First-principles data

| crystal | symmetry | system | functional | remark | result | observed |
|---|---|---|---|---|---|---|
| Mg3Ga2O6 | R3m | - | SevenNet-l3i5 (machine-learned potential) | without LO-TO splitting | ω_max(Γ) 640 cm^-1 | - |
| MgTi3Pt4 | R-3m | on the lattice of MgTi3Co4 | PBEsol+DMFT | - | max. long-lived d moment (PM state) 0.178 μB; instantaneous d-shell moment (maximum over sites) 1.634 μB; mass enhancement factor 1.119 | - |
| Ni | Im-3m | - | r²SCAN | - | mean density of states in a window of roughly ±0.2 eV centred on EF 1.383 states/eV per atom; mean magnitude of the group velocity on the Fermi surface 3.102 10⁵ m/s; spin polarisation near the Fermi level -79.15 %; largest atomic spin magnetic moment 0.663 μB | Ni (Fm-3m): ordered moment 0.6 μB (for Ni, reduced to saturation at 0 K) |
| LiAlO2 | P63/mmc | at 4 GPa | r²SCAN | - | directional harmonic mean hole mass ⟨1/mh*⟩⁻¹ 1.257 m0 | - |
| CuAgCdSiSe2Te2 | P1 | - | PET-MAD-S 1.6 (machine-learned potential) | without LO-TO splitting | ω_max(Γ) 375 cm^-1 | - |
| Ta3Cr7FeAl | P3m1 | - | GGA-PBEsol | - | heat of formation -0.13 eV per atom | - |
| C12H8N2Te4 | P-1 | - | r²SCAN | - | mean density of states in a window of roughly ±0.4 eV centred on EF 0.086 states/eV per atom | - |
| Sc3CuO | Cmcm | at 6 GPa | r²SCAN | - | mean density of states in a window of roughly ±0.2 eV centred on EF 0.805 states/eV per atom | - |
| InB3AsSb3 | Amm2 | - | r²SCAN | - | median energy of optical transitions 4.098 eV | - |
| CuAlTe2 | I-42d | -0.8% uniaxial strain parallel to [100] | HSE12s | - | calculated minimum direct band gap 2.360 eV | unstrained CuAlTe2 (I-42d): band gap 2.06 eV |
| Mg5S4Te | I-4 | - | LDA | - | average volume per atom 24.1 Å^3/atom | - |
| Hf2ZrWNi2Si6 | Cm | - | MS0 | doubtful: the average over energy may be far from the value at the Fermi level itself, and can even change the other way | mean density of states in a window of roughly ±0.4 eV centred on EF 0.518 states/eV per atom | - |
| LaCoSb | I41md | - | r2SCAN+rVV10 | - | mean density of states in a window of roughly ±0.2 eV centred on EF 1.065 states/eV per atom | - |
| SnGe2Si2 | Imm2 | +1.5% uniaxial strain parallel to [100] | GFN1-xTB (tight binding) | - | average volume per atom 24.9 Å^3/atom | - |
| ZrCr2Pd9 | P4/mmm | - | GGA-PBEsol | - | ρ 10.87 g/cm³; mean nearest-neighbour distance 2.714 Å; a-axis length 3.889 Å; c-axis length 11.65 Å; mean bond length between the Cr site and its 12 nearest neighbours 2.734 Å | - |
| C4H7I2NTe2 | Cc | +2.4% uniaxial strain parallel to [001] | GGA-PBEsol | doubtful | effective mass of electrons 1.95 m0 | - |
| Y2CoAuO6 | R-3 | - | GGA-PBEsol | - | average volume per atom 11.7 Å^3/atom | - |
| Ta | Cccm | - | r2SCAN+SOC | - | average volume per atom 18.4 Å^3/atom | Ta (P-421m): volume 18.44 Å³/atom (295 K, diffraction) |
| YNb2Al4 | I4/mmm | - | HSE | - | bulk modulus 122 GPa | - |
| Sc2BC2 | I4/mmm | - | LDA | - | average volume per atom 11.2 Å^3/atom | - |
| InBiSe2 | R3m | +1% uniaxial strain parallel to [1-100] | r2SCAN+rVV10 | - | average volume per atom 29.3 Å^3/atom | - |
| NaPbCoH6 | F-43m | - | MACE-MPA-0 (machine-learned potential) | - | GH 10.67 GPa; Young's modulus E in the Hill approximation 29.46 GPa; elastic constant C11 61.56 GPa; elastic constant C12 31.18 GPa; elastic constant C44 8.39 GPa; Poisson's ratio νH in the Hill approximation 0.381 | - |
| TaZnGa2 | P4/mmm | - | MACE-MPA-0 (machine-learned potential) | without LO-TO splitting | ω_max(Γ) 210 cm^-1 | - |
| HfTi3O8 | Immm | +1.6% uniaxial strain along [100], other dimensions held | HSE | - | calculated band gap Eg 3.50 eV | - |
| Y4Ag3Zn | P4/mmm | -1% biaxial strain in the (001) plane | PET-MAD-S 1.6 (machine-learned potential) | - | average volume per atom 23.4 Å^3/atom | - |
| FePd5Sb | P4/mmm | -0.75% uniaxial strain parallel to [110] | HSEsol | - | mean density of states in a window of roughly ±0.4 eV centred on EF 0.199 states/eV per atom; largest atomic spin magnetic moment 3.932 μB | - |
| Co4AsP3Se4 | Cm | on the lattice of Co4AsP3S4 | r²SCAN | - | mean nearest-neighbour distance 2.209 Å; mean bond length between the Se site and its 4 nearest neighbours 2.293 Å | - |
| AlGaS2 | Cm | at the lattice parameters of AlGaSe2 | HSE06+D3 | - | effective mass of electrons 0.26 m0 | - |
| Pb2Cd2SSe3 | Cm | P = 4.5 GPa | BEEF-vdW | doubtful | effective mass of electrons 0.21 m0 | - |
| Sc4CoPd2Zn | R-3m | - | mBEEF | - | average volume per atom 17.5 Å^3/atom | - |
| La2S2HF | P-6m2 | - | HSE | - | average volume per atom 18.8 Å^3/atom | - |
| NiIr7 | I4/mmm | - | optB86b-vdW | - | calculated band gap Eg 0.00 eV | - |